First-principles data

DFT-r2SCAN predicts that TaIr3Mg2 (P4/mmm) (at 5 GPa) has a volume of 15 Å^3/atom.

rVV10 predicts that NbW3Se5Te3 (P3m1) (+1.5% uniaxial strain along [0001]) has a volume of 24 Å^3/atom.

DFT-PBEsol predicts that ErSH (P-6m2) has a volume of 14 Å^3/atom.

Experiment gives C22H18O2 (P-1) at ambient pressure a volume of 9.35 Å³/atom (100 K, diffraction). SevenNet-l3i5+D3(BJ) (machine-learned potential) predicts that C22H18O2 (P-1) (at 4 GPa) has a volume of 7 Å^3/atom.

DFT-PBEsol predicts that Ta8Ru3Zn (P4/mmm) (at 12 GPa) has a volume of 15 Å^3/atom.

DFT-HSE06 gives CsRbVF2Br4 (I-4m2) a volume of 33 Å^3/atom.

HSEsol gives La2Y2In2O (I4/mmm) a volume of 27 Å^3/atom.

DFT-PBEsol gives Zr4InCdC2 (P-6m2) a volume of 18 Å^3/atom.

PET-OMAD-S (machine-learned potential) predicts that ZrNb2WC4 (R3m) has a volume of 11 Å^3/atom.

SevenNet-l3i5+D3(BJ) (machine-learned potential) gives C6Cl4S4 (P21/c) (+1.2% uniaxial strain along [001]) (remark: doubtful: it relaxed to a cell whose proportions differ from the given one's by over 8%) a volume of 19 Å^3/atom.

PET-OMAD-S (machine-learned potential) gives AgCuAl2Se4 (Amm2) a volume of 23 Å^3/atom.

r2SCAN-L predicts that Mn6BSi2 (P-62m) (no spin) has a volume of 10 Å^3/atom.

DFT-PBEsol predicts that Rh4LiGaGe2 (P4/mmm) has a volume of 13 Å^3/atom.

DFT-r2SCAN gives Pb6S2SeTe3 (C2/m) (+0.75% biaxial strain in the (001) plane) a volume of 31 Å^3/atom.

DFT-PBEsol gives cadmium tin arsenide (Ama2) (-0.75% biaxial strain in the (001) plane) a volume of 28 Å^3/atom.

PET-MAD-S 1.6 (machine-learned potential) gives Hf5Zr3Pt2Cu2 (Cm) (at 1.5 GPa) a volume of 19 Å^3/atom.

DFT-PBEsol gives TaHf2P3 (Immm) (at 3 GPa) a volume of 17 Å^3/atom.

DFT-PBEsol predicts that ordered Sn0.2Ge0.8Se0.6Te0.4 (I4mm) (+1% biaxial strain in the (110) plane) has a volume of 25 Å^3/atom.

Experiment gives C24H12B2N4S4 (P-1) at ambient pressure a volume of 12.65 Å³/atom (173 K, diffraction). vdW-DF3-opt1 predicts that C24H12B2N4S4 (P-1) (at 1.5 GPa) has a volume of 11 Å^3/atom.

DFT-r2SCAN predicts that ordered In0.6Al0.4P (R3m) (-2% biaxial strain in the (11-20) plane) has a volume of 23 Å^3/atom.

r2SCAN+D3(BJ) predicts that SnH8 (I-4m2) (at 1 GPa) (remark: doubtful: two programs disagree under rev-vdW-DF2) has a volume of 11 Å^3/atom.

PET-OMat-S (machine-learned potential) predicts that Cu2SiSe3 (Cm) (Imm2 order) has a volume of 21 Å^3/atom.

DFT-PBEsol predicts that PbHg3S2Se2 (Pmm2) (Amm2 order) has a volume of 29 Å^3/atom.

In the lab, C28H15N5 (P-1) shows a volume of 10.91 Å³/atom (293 K, diffraction). rVV10 gives C28H15N5 (P-1) a volume of 10 Å^3/atom.